When trirutile ZnSb2O6 (temperature: 300) is calculated with Boltzmann equation in PET-MAD, on a structure that the potential relaxed and DFT didn't, the mean lattice thermal conductivity at 300 K by the Boltzmann equation in a learned potential is 17.83 W/(m K), the lattice thermal conductivity in its best direction at 300 K by the Boltzmann equation in a learned potential is 17.93 W/(m K), the lattice thermal conductivity in its worst direction at 300 K by the Boltzmann equation in a learned potential is 17.63 W/(m K), the ratio of the best direction's lattice thermal conductivity to the worst's at 300 K by the Boltzmann equation in a learned potential is 1.02, the mean lattice thermal conductivity with one isotope of each element at 300 K by the Boltzmann equation in a learned potential is 18.22 W/(m K) and the mean width of the phonons, as a share of their frequency, at 300 K by the Boltzmann equation in a learned potential is 1.08 %.
We ran Boltzmann equation in PET-OMat, on a structure that the potential relaxed and DFT didn't on cubic Nd3YN4 (I-43m, No. 217) (temperature: 300) and found that its mean lattice thermal conductivity at 300 K by the Boltzmann equation in a learned potential is 3.03 W/(m K), its lattice thermal conductivity in its best direction at 300 K by the Boltzmann equation in a learned potential is 3.03 W/(m K), its lattice thermal conductivity in its worst direction at 300 K by the Boltzmann equation in a learned potential is 3.03 W/(m K), its ratio of the best direction's lattice thermal conductivity to the worst's at 300 K by the Boltzmann equation in a learned potential is 1.00, its mean lattice thermal conductivity with one isotope of each element at 300 K by the Boltzmann equation in a learned potential is 3.03 W/(m K) and its mean width of the phonons, as a share of their frequency, at 300 K by the Boltzmann equation in a learned potential is 4.99 %.
When cubic RbZnF3 (Pm-3m, No. 221) (temperature: 300) is calculated with Boltzmann equation in PET-MAD, on a structure that the potential relaxed and DFT didn't, the mean lattice thermal conductivity at 300 K by the Boltzmann equation in a learned potential is 3.68 W/(m K), the lattice thermal conductivity in its best direction at 300 K by the Boltzmann equation in a learned potential is 3.68 W/(m K), the lattice thermal conductivity in its worst direction at 300 K by the Boltzmann equation in a learned potential is 3.68 W/(m K), the ratio of the best direction's lattice thermal conductivity to the worst's at 300 K by the Boltzmann equation in a learned potential is 1.00, the mean lattice thermal conductivity with one isotope of each element at 300 K by the Boltzmann equation in a learned potential is 3.70 W/(m K) and the mean width of the phonons, as a share of their frequency, at 300 K by the Boltzmann equation in a learned potential is 4.30 %.
We ran Boltzmann equation in PET-MAD, on a structure that the potential relaxed and DFT didn't on cubic CdPo (F-43m, No. 216) (temperature: 300) and found that its mean lattice thermal conductivity at 300 K by the Boltzmann equation in a learned potential is 5.79 W/(m K), its lattice thermal conductivity in its best direction at 300 K by the Boltzmann equation in a learned potential is 5.79 W/(m K), its lattice thermal conductivity in its worst direction at 300 K by the Boltzmann equation in a learned potential is 5.79 W/(m K), its ratio of the best direction's lattice thermal conductivity to the worst's at 300 K by the Boltzmann equation in a learned potential is 1.00, its mean lattice thermal conductivity with one isotope of each element at 300 K by the Boltzmann equation in a learned potential is 5.83 W/(m K) and its mean width of the phonons, as a share of their frequency, at 300 K by the Boltzmann equation in a learned potential is 2.01 %.
We ran Boltzmann equation in PET-OMat, on a structure that the potential relaxed and DFT didn't on trigonal CrMoF6 (P312, No. 149) (temperature: 300) and found that its mean lattice thermal conductivity at 300 K by the Boltzmann equation in a learned potential is 10.82 W/(m K), its lattice thermal conductivity in its best direction at 300 K by the Boltzmann equation in a learned potential is 14.83 W/(m K), its lattice thermal conductivity in its worst direction at 300 K by the Boltzmann equation in a learned potential is 8.81 W/(m K), its ratio of the best direction's lattice thermal conductivity to the worst's at 300 K by the Boltzmann equation in a learned potential is 1.68, its mean lattice thermal conductivity with one isotope of each element at 300 K by the Boltzmann equation in a learned potential is 10.94 W/(m K) and its mean width of the phonons, as a share of their frequency, at 300 K by the Boltzmann equation in a learned potential is 1.55 %.
We ran Boltzmann equation in PET-MAD, on a structure that the potential relaxed and DFT didn't on Cs2InGaO4 (Pbca) (temperature: 300) and found that its mean lattice thermal conductivity at 300 K by the Boltzmann equation in a learned potential is 0.80 W/(m K), its lattice thermal conductivity in its best direction at 300 K by the Boltzmann equation in a learned potential is 0.86 W/(m K), its lattice thermal conductivity in its worst direction at 300 K by the Boltzmann equation in a learned potential is 0.70 W/(m K), its ratio of the best direction's lattice thermal conductivity to the worst's at 300 K by the Boltzmann equation in a learned potential is 1.22, its mean lattice thermal conductivity with one isotope of each element at 300 K by the Boltzmann equation in a learned potential is 0.80 W/(m K) and its mean width of the phonons, as a share of their frequency, at 300 K by the Boltzmann equation in a learned potential is 7.51 %.
When orthorhombic CsBaP (Pbcn, No. 60) (temperature: 300) is calculated with Boltzmann equation in PET-MAD, on a structure that the potential relaxed and DFT didn't, the mean lattice thermal conductivity at 300 K by the Boltzmann equation in a learned potential is 0.61 W/(m K), the lattice thermal conductivity in its best direction at 300 K by the Boltzmann equation in a learned potential is 0.75 W/(m K), the lattice thermal conductivity in its worst direction at 300 K by the Boltzmann equation in a learned potential is 0.49 W/(m K), the ratio of the best direction's lattice thermal conductivity to the worst's at 300 K by the Boltzmann equation in a learned potential is 1.52, the mean lattice thermal conductivity with one isotope of each element at 300 K by the Boltzmann equation in a learned potential is 0.61 W/(m K) and the mean width of the phonons, as a share of their frequency, at 300 K by the Boltzmann equation in a learned potential is 3.52 %.
When monoclinic SmS2 (P21/c, No. 14) (temperature: 300) is calculated with Boltzmann equation in PET-OMat, on a structure that the potential relaxed and DFT didn't, the mean lattice thermal conductivity at 300 K by the Boltzmann equation in a learned potential is 2.69 W/(m K), the lattice thermal conductivity in its best direction at 300 K by the Boltzmann equation in a learned potential is 2.95 W/(m K), the lattice thermal conductivity in its worst direction at 300 K by the Boltzmann equation in a learned potential is 2.34 W/(m K), the ratio of the best direction's lattice thermal conductivity to the worst's at 300 K by the Boltzmann equation in a learned potential is 1.26, the mean lattice thermal conductivity with one isotope of each element at 300 K by the Boltzmann equation in a learned potential is 2.73 W/(m K) and the mean width of the phonons, as a share of their frequency, at 300 K by the Boltzmann equation in a learned potential is 1.98 %.
When tetragonal ZnBeTe2 (P-4m2, No. 115) (temperature: 300) is calculated with Boltzmann equation in PET-MAD, on a structure that the potential relaxed and DFT didn't, the mean lattice thermal conductivity at 300 K by the Boltzmann equation in a learned potential is 18.33 W/(m K), the lattice thermal conductivity in its best direction at 300 K by the Boltzmann equation in a learned potential is 21.14 W/(m K), the lattice thermal conductivity in its worst direction at 300 K by the Boltzmann equation in a learned potential is 12.71 W/(m K), the ratio of the best direction's lattice thermal conductivity to the worst's at 300 K by the Boltzmann equation in a learned potential is 1.66, the mean lattice thermal conductivity with one isotope of each element at 300 K by the Boltzmann equation in a learned potential is 19.93 W/(m K) and the mean width of the phonons, as a share of their frequency, at 300 K by the Boltzmann equation in a learned potential is 0.66 %.
When orthorhombic Ba11AlSb3As6 (Iba2, No. 45) (temperature: 300) is calculated with Boltzmann equation in PET-MAD, on a structure that the potential relaxed and DFT didn't, the mean lattice thermal conductivity at 300 K by the Boltzmann equation in a learned potential is 0.30 W/(m K), the lattice thermal conductivity in its best direction at 300 K by the Boltzmann equation in a learned potential is 0.32 W/(m K), the lattice thermal conductivity in its worst direction at 300 K by the Boltzmann equation in a learned potential is 0.27 W/(m K), the ratio of the best direction's lattice thermal conductivity to the worst's at 300 K by the Boltzmann equation in a learned potential is 1.15, the mean lattice thermal conductivity with one isotope of each element at 300 K by the Boltzmann equation in a learned potential is 0.30 W/(m K) and the mean width of the phonons, as a share of their frequency, at 300 K by the Boltzmann equation in a learned potential is 6.39 %.
When monoclinic Al2SnSi2O8 (C2/c, No. 15) (temperature: 300) is calculated with Boltzmann equation in PET-MAD, on a structure that the potential relaxed and DFT didn't, the mean lattice thermal conductivity at 300 K by the Boltzmann equation in a learned potential is 2.28 W/(m K), the lattice thermal conductivity in its best direction at 300 K by the Boltzmann equation in a learned potential is 2.60 W/(m K), the lattice thermal conductivity in its worst direction at 300 K by the Boltzmann equation in a learned potential is 2.04 W/(m K), the ratio of the best direction's lattice thermal conductivity to the worst's at 300 K by the Boltzmann equation in a learned potential is 1.27, the mean lattice thermal conductivity with one isotope of each element at 300 K by the Boltzmann equation in a learned potential is 2.28 W/(m K) and the mean width of the phonons, as a share of their frequency, at 300 K by the Boltzmann equation in a learned potential is 2.26 %.
We ran Boltzmann equation in PET-OMat, on a structure that the potential relaxed and DFT didn't on tetragonal VOF (P42/m, No. 84) (temperature: 300) and found that its mean lattice thermal conductivity at 300 K by the Boltzmann equation in a learned potential is 12.86 W/(m K), its lattice thermal conductivity in its best direction at 300 K by the Boltzmann equation in a learned potential is 20.95 W/(m K), its lattice thermal conductivity in its worst direction at 300 K by the Boltzmann equation in a learned potential is 8.82 W/(m K), its ratio of the best direction's lattice thermal conductivity to the worst's at 300 K by the Boltzmann equation in a learned potential is 2.38, its mean lattice thermal conductivity with one isotope of each element at 300 K by the Boltzmann equation in a learned potential is 12.86 W/(m K) and its mean width of the phonons, as a share of their frequency, at 300 K by the Boltzmann equation in a learned potential is 1.40 %.
When monoclinic Co2Al4O9 (C2/m, No. 12) (temperature: 300) is calculated with Boltzmann equation in PET-MAD, on a structure that the potential relaxed and DFT didn't, the mean lattice thermal conductivity at 300 K by the Boltzmann equation in a learned potential is 42.60 W/(m K), the lattice thermal conductivity in its best direction at 300 K by the Boltzmann equation in a learned potential is 51.37 W/(m K), the lattice thermal conductivity in its worst direction at 300 K by the Boltzmann equation in a learned potential is 32.40 W/(m K), the ratio of the best direction's lattice thermal conductivity to the worst's at 300 K by the Boltzmann equation in a learned potential is 1.59, the mean lattice thermal conductivity with one isotope of each element at 300 K by the Boltzmann equation in a learned potential is 42.66 W/(m K) and the mean width of the phonons, as a share of their frequency, at 300 K by the Boltzmann equation in a learned potential is 0.47 %.
When MgAl2O4 (Imma) (temperature: 300, grain: 20) is calculated with Boltzmann equation in PET-MAD, on a structure that the potential relaxed and DFT didn't, the mean lattice thermal conductivity at 300 K by the Boltzmann equation in a learned potential is 45.18 W/(m K), the lattice thermal conductivity in its best direction at 300 K by the Boltzmann equation in a learned potential is 46.84 W/(m K), the lattice thermal conductivity in its worst direction at 300 K by the Boltzmann equation in a learned potential is 44.35 W/(m K), the ratio of the best direction's lattice thermal conductivity to the worst's at 300 K by the Boltzmann equation in a learned potential is 1.06, the mean lattice thermal conductivity with one isotope of each element at 300 K by the Boltzmann equation in a learned potential is 46.08 W/(m K) and the mean width of the phonons, as a share of their frequency, at 300 K by the Boltzmann equation in a learned potential is 0.56 %. As measured, MgAl2O4 (spinel, Fd-3m) has a thermal conductivity of 0.15 W/(cm K), or 15 W/(m K) (single crystal, 298 K).
We ran Boltzmann equation in PET-MAD, on a structure that the potential relaxed and DFT didn't on tetragonal ZrO2 (P42/mnm, No. 136) (temperature: 300) and found that its mean lattice thermal conductivity at 300 K by the Boltzmann equation in a learned potential is 17.31 W/(m K), its lattice thermal conductivity in its best direction at 300 K by the Boltzmann equation in a learned potential is 21.39 W/(m K), its lattice thermal conductivity in its worst direction at 300 K by the Boltzmann equation in a learned potential is 15.27 W/(m K), its ratio of the best direction's lattice thermal conductivity to the worst's at 300 K by the Boltzmann equation in a learned potential is 1.40, its mean lattice thermal conductivity with one isotope of each element at 300 K by the Boltzmann equation in a learned potential is 17.57 W/(m K) and its mean width of the phonons, as a share of their frequency, at 300 K by the Boltzmann equation in a learned potential is 2.15 %. Experiment gives ZrO2 (phase not stated) a thermal conductivity of 2 W/(m K) (273 to 1473 K).
We ran Boltzmann equation in PET-MAD, on a structure that the potential relaxed and DFT didn't on orthorhombic AuGaTe2 (Ibam, No. 72) (temperature: 300) and found that its mean lattice thermal conductivity at 300 K by the Boltzmann equation in a learned potential is 1.34 W/(m K), its lattice thermal conductivity in its best direction at 300 K by the Boltzmann equation in a learned potential is 1.92 W/(m K), its lattice thermal conductivity in its worst direction at 300 K by the Boltzmann equation in a learned potential is 0.32 W/(m K), its ratio of the best direction's lattice thermal conductivity to the worst's at 300 K by the Boltzmann equation in a learned potential is 5.92, its mean lattice thermal conductivity with one isotope of each element at 300 K by the Boltzmann equation in a learned potential is 1.35 W/(m K) and its mean width of the phonons, as a share of their frequency, at 300 K by the Boltzmann equation in a learned potential is 5.63 %.
We ran Boltzmann equation in PET-MAD, on a structure that the potential relaxed and DFT didn't on orthorhombic MgAl2SiN4 (Pmn21, No. 31) (temperature: 300) and found that its mean lattice thermal conductivity at 300 K by the Boltzmann equation in a learned potential is 92.77 W/(m K), its lattice thermal conductivity in its best direction at 300 K by the Boltzmann equation in a learned potential is 95.20 W/(m K), its lattice thermal conductivity in its worst direction at 300 K by the Boltzmann equation in a learned potential is 88.43 W/(m K), its ratio of the best direction's lattice thermal conductivity to the worst's at 300 K by the Boltzmann equation in a learned potential is 1.08, its mean lattice thermal conductivity with one isotope of each element at 300 K by the Boltzmann equation in a learned potential is 96.64 W/(m K) and its mean width of the phonons, as a share of their frequency, at 300 K by the Boltzmann equation in a learned potential is 0.31 %.
We ran Boltzmann equation in PET-MAD, on a structure that the potential relaxed and DFT didn't on orthorhombic NaIn4P3TeS (Imm2, No. 44) (temperature: 300) and found that its mean lattice thermal conductivity at 300 K by the Boltzmann equation in a learned potential is 6.90 W/(m K), its lattice thermal conductivity in its best direction at 300 K by the Boltzmann equation in a learned potential is 10.00 W/(m K), its lattice thermal conductivity in its worst direction at 300 K by the Boltzmann equation in a learned potential is 1.59 W/(m K), its ratio of the best direction's lattice thermal conductivity to the worst's at 300 K by the Boltzmann equation in a learned potential is 6.29, its mean lattice thermal conductivity with one isotope of each element at 300 K by the Boltzmann equation in a learned potential is 6.98 W/(m K) and its mean width of the phonons, as a share of their frequency, at 300 K by the Boltzmann equation in a learned potential is 0.86 %.
When Zn3Si2O7 (P21) (temperature: 300) is calculated with Boltzmann equation in PET-MAD, on a structure that the potential relaxed and DFT didn't, the mean lattice thermal conductivity at 300 K by the Boltzmann equation in a learned potential is 6.61 W/(m K), the lattice thermal conductivity in its best direction at 300 K by the Boltzmann equation in a learned potential is 8.10 W/(m K), the lattice thermal conductivity in its worst direction at 300 K by the Boltzmann equation in a learned potential is 5.30 W/(m K), the ratio of the best direction's lattice thermal conductivity to the worst's at 300 K by the Boltzmann equation in a learned potential is 1.53, the mean lattice thermal conductivity with one isotope of each element at 300 K by the Boltzmann equation in a learned potential is 6.74 W/(m K) and the mean width of the phonons, as a share of their frequency, at 300 K by the Boltzmann equation in a learned potential is 1.30 %.
We ran Boltzmann equation in PET-MAD, on a structure that the potential relaxed and DFT didn't on MgGeTeO6 (P321) (temperature: 300) and found that its mean lattice thermal conductivity at 300 K by the Boltzmann equation in a learned potential is 12.53 W/(m K), its lattice thermal conductivity in its best direction at 300 K by the Boltzmann equation in a learned potential is 14.46 W/(m K), its lattice thermal conductivity in its worst direction at 300 K by the Boltzmann equation in a learned potential is 11.57 W/(m K), its ratio of the best direction's lattice thermal conductivity to the worst's at 300 K by the Boltzmann equation in a learned potential is 1.25, its mean lattice thermal conductivity with one isotope of each element at 300 K by the Boltzmann equation in a learned potential is 12.87 W/(m K) and its mean width of the phonons, as a share of their frequency, at 300 K by the Boltzmann equation in a learned potential is 1.00 %.
We ran Boltzmann equation in PET-OMat, on a structure that the potential relaxed and DFT didn't on cubic Dy2Sn2O7 (Fd-3m, No. 227) (temperature: 300) and found that its mean lattice thermal conductivity at 300 K by the Boltzmann equation in a learned potential is 2.49 W/(m K), its lattice thermal conductivity in its best direction at 300 K by the Boltzmann equation in a learned potential is 2.49 W/(m K), its lattice thermal conductivity in its worst direction at 300 K by the Boltzmann equation in a learned potential is 2.49 W/(m K), its ratio of the best direction's lattice thermal conductivity to the worst's at 300 K by the Boltzmann equation in a learned potential is 1.00, its mean lattice thermal conductivity with one isotope of each element at 300 K by the Boltzmann equation in a learned potential is 2.50 W/(m K) and its mean width of the phonons, as a share of their frequency, at 300 K by the Boltzmann equation in a learned potential is 4.65 %.
We ran Boltzmann equation in PET-MAD, on a structure that the potential relaxed and DFT didn't on trigonal KLuMg6S8 (P-3m1, No. 164) (temperature: 300) and found that its mean lattice thermal conductivity at 300 K by the Boltzmann equation in a learned potential is 9.86 W/(m K), its lattice thermal conductivity in its best direction at 300 K by the Boltzmann equation in a learned potential is 13.38 W/(m K), its lattice thermal conductivity in its worst direction at 300 K by the Boltzmann equation in a learned potential is 2.80 W/(m K), its ratio of the best direction's lattice thermal conductivity to the worst's at 300 K by the Boltzmann equation in a learned potential is 4.78, its mean lattice thermal conductivity with one isotope of each element at 300 K by the Boltzmann equation in a learned potential is 10.23 W/(m K) and its mean width of the phonons, as a share of their frequency, at 300 K by the Boltzmann equation in a learned potential is 0.90 %.
We ran Boltzmann equation in PET-MAD, on a structure that the potential relaxed and DFT didn't on rhombohedral YSnGeSi6O (R-3m, No. 166) (temperature: 300) and found that its mean lattice thermal conductivity at 300 K by the Boltzmann equation in a learned potential is 18.41 W/(m K), its lattice thermal conductivity in its best direction at 300 K by the Boltzmann equation in a learned potential is 24.94 W/(m K), its lattice thermal conductivity in its worst direction at 300 K by the Boltzmann equation in a learned potential is 5.36 W/(m K), its ratio of the best direction's lattice thermal conductivity to the worst's at 300 K by the Boltzmann equation in a learned potential is 4.65, its mean lattice thermal conductivity with one isotope of each element at 300 K by the Boltzmann equation in a learned potential is 19.79 W/(m K) and its mean width of the phonons, as a share of their frequency, at 300 K by the Boltzmann equation in a learned potential is 0.76 %.
When cubic ordered Mg0.75Zn0.25Se (P-43m, No. 215) (temperature: 300) is calculated with Boltzmann equation in PET-MAD, on a structure that the potential relaxed and DFT didn't, the mean lattice thermal conductivity at 300 K by the Boltzmann equation in a learned potential is 16.72 W/(m K), the lattice thermal conductivity in its best direction at 300 K by the Boltzmann equation in a learned potential is 16.72 W/(m K), the lattice thermal conductivity in its worst direction at 300 K by the Boltzmann equation in a learned potential is 16.72 W/(m K), the ratio of the best direction's lattice thermal conductivity to the worst's at 300 K by the Boltzmann equation in a learned potential is 1.00, the mean lattice thermal conductivity with one isotope of each element at 300 K by the Boltzmann equation in a learned potential is 18.00 W/(m K) and the mean width of the phonons, as a share of their frequency, at 300 K by the Boltzmann equation in a learned potential is 0.70 %.
When rhombohedral CsSc2TaO6 (R-3, No. 148) (temperature: 300) is calculated with Boltzmann equation in PET-MAD, on a structure that the potential relaxed and DFT didn't, the mean lattice thermal conductivity at 300 K by the Boltzmann equation in a learned potential is 3.64 W/(m K), the lattice thermal conductivity in its best direction at 300 K by the Boltzmann equation in a learned potential is 4.98 W/(m K), the lattice thermal conductivity in its worst direction at 300 K by the Boltzmann equation in a learned potential is 0.96 W/(m K), the ratio of the best direction's lattice thermal conductivity to the worst's at 300 K by the Boltzmann equation in a learned potential is 5.17, the mean lattice thermal conductivity with one isotope of each element at 300 K by the Boltzmann equation in a learned potential is 3.64 W/(m K) and the mean width of the phonons, as a share of their frequency, at 300 K by the Boltzmann equation in a learned potential is 2.20 %.
We ran Boltzmann equation in PET-MAD, on a structure that the potential relaxed and DFT didn't on orthorhombic Sr6GeN2Se (Pmn21, No. 31) (temperature: 300) and found that its mean lattice thermal conductivity at 300 K by the Boltzmann equation in a learned potential is 1.20 W/(m K), its lattice thermal conductivity in its best direction at 300 K by the Boltzmann equation in a learned potential is 1.37 W/(m K), its lattice thermal conductivity in its worst direction at 300 K by the Boltzmann equation in a learned potential is 1.07 W/(m K), its ratio of the best direction's lattice thermal conductivity to the worst's at 300 K by the Boltzmann equation in a learned potential is 1.28, its mean lattice thermal conductivity with one isotope of each element at 300 K by the Boltzmann equation in a learned potential is 1.20 W/(m K) and its mean width of the phonons, as a share of their frequency, at 300 K by the Boltzmann equation in a learned potential is 4.29 %.
We ran Boltzmann equation in PET-MAD, on a structure that the potential relaxed and DFT didn't on rhombohedral ordered Sr0.5Ca0.5S (R-3m, No. 166) (temperature: 300) and found that its mean lattice thermal conductivity at 300 K by the Boltzmann equation in a learned potential is 7.79 W/(m K), its lattice thermal conductivity in its best direction at 300 K by the Boltzmann equation in a learned potential is 8.13 W/(m K), its lattice thermal conductivity in its worst direction at 300 K by the Boltzmann equation in a learned potential is 7.11 W/(m K), its ratio of the best direction's lattice thermal conductivity to the worst's at 300 K by the Boltzmann equation in a learned potential is 1.14, its mean lattice thermal conductivity with one isotope of each element at 300 K by the Boltzmann equation in a learned potential is 7.94 W/(m K) and its mean width of the phonons, as a share of their frequency, at 300 K by the Boltzmann equation in a learned potential is 1.14 %.
When VO2 (Pnma) (temperature: 300) is calculated with Boltzmann equation in PET-OMat, on a structure that the potential relaxed and DFT didn't, the mean lattice thermal conductivity at 300 K by the Boltzmann equation in a learned potential is 10.95 W/(m K), the lattice thermal conductivity in its best direction at 300 K by the Boltzmann equation in a learned potential is 15.62 W/(m K), the lattice thermal conductivity in its worst direction at 300 K by the Boltzmann equation in a learned potential is 8.00 W/(m K), the ratio of the best direction's lattice thermal conductivity to the worst's at 300 K by the Boltzmann equation in a learned potential is 1.95, the mean lattice thermal conductivity with one isotope of each element at 300 K by the Boltzmann equation in a learned potential is 10.96 W/(m K) and the mean width of the phonons, as a share of their frequency, at 300 K by the Boltzmann equation in a learned potential is 2.81 %. Experimentally, VO2 (P21/c) has a thermal conductivity of 3.5 W/(m K) (polycrystal, 99% dense, 295 K, laser flash).
We ran Boltzmann equation in PET-MAD, on a structure that the potential relaxed and DFT didn't on triclinic KBa2CaHf3TaO12 (P1, No. 1) (temperature: 300) and found that its mean lattice thermal conductivity at 300 K by the Boltzmann equation in a learned potential is 2.26 W/(m K), its lattice thermal conductivity in its best direction at 300 K by the Boltzmann equation in a learned potential is 2.39 W/(m K), its lattice thermal conductivity in its worst direction at 300 K by the Boltzmann equation in a learned potential is 2.12 W/(m K), its ratio of the best direction's lattice thermal conductivity to the worst's at 300 K by the Boltzmann equation in a learned potential is 1.13, its mean lattice thermal conductivity with one isotope of each element at 300 K by the Boltzmann equation in a learned potential is 2.26 W/(m K) and its share of the lattice thermal conductivity that is tunnelling between modes at 300 K by the Boltzmann equation in a learned potential is 36.20 %.
We ran Boltzmann equation in PET-MAD, on a structure that the potential relaxed and DFT didn't on trigonal ordered Ga0.5Al0.5As0.5P0.5 (P3m1, No. 156) (temperature: 300) and found that its mean lattice thermal conductivity at 300 K by the Boltzmann equation in a learned potential is 29.37 W/(m K), its lattice thermal conductivity in its best direction at 300 K by the Boltzmann equation in a learned potential is 36.03 W/(m K), its lattice thermal conductivity in its worst direction at 300 K by the Boltzmann equation in a learned potential is 16.05 W/(m K), its ratio of the best direction's lattice thermal conductivity to the worst's at 300 K by the Boltzmann equation in a learned potential is 2.25, its mean lattice thermal conductivity with one isotope of each element at 300 K by the Boltzmann equation in a learned potential is 29.72 W/(m K) and its mean width of the phonons, as a share of their frequency, at 300 K by the Boltzmann equation in a learned potential is 0.46 %.
When calcite-type AlBO3 (R-3c) (temperature: 300) is calculated with Boltzmann equation in PET-MAD, on a structure that the potential relaxed and DFT didn't, the mean lattice thermal conductivity at 300 K by the Boltzmann equation in a learned potential is 40.60 W/(m K), the lattice thermal conductivity in its best direction at 300 K by the Boltzmann equation in a learned potential is 41.00 W/(m K), the lattice thermal conductivity in its worst direction at 300 K by the Boltzmann equation in a learned potential is 39.81 W/(m K), the ratio of the best direction's lattice thermal conductivity to the worst's at 300 K by the Boltzmann equation in a learned potential is 1.03, the mean lattice thermal conductivity with one isotope of each element at 300 K by the Boltzmann equation in a learned potential is 41.18 W/(m K) and the mean width of the phonons, as a share of their frequency, at 300 K by the Boltzmann equation in a learned potential is 0.59 %.
When rhombohedral SrMg2Mo3O12 (R-3c, No. 167) (temperature: 300) is calculated with Boltzmann equation in PET-MAD, on a structure that the potential relaxed and DFT didn't, the mean lattice thermal conductivity at 300 K by the Boltzmann equation in a learned potential is 1.14 W/(m K), the lattice thermal conductivity in its best direction at 300 K by the Boltzmann equation in a learned potential is 1.14 W/(m K), the lattice thermal conductivity in its worst direction at 300 K by the Boltzmann equation in a learned potential is 1.14 W/(m K), the ratio of the best direction's lattice thermal conductivity to the worst's at 300 K by the Boltzmann equation in a learned potential is 1.01, the mean lattice thermal conductivity with one isotope of each element at 300 K by the Boltzmann equation in a learned potential is 1.15 W/(m K) and the mean width of the phonons, as a share of their frequency, at 300 K by the Boltzmann equation in a learned potential is 7.27 %.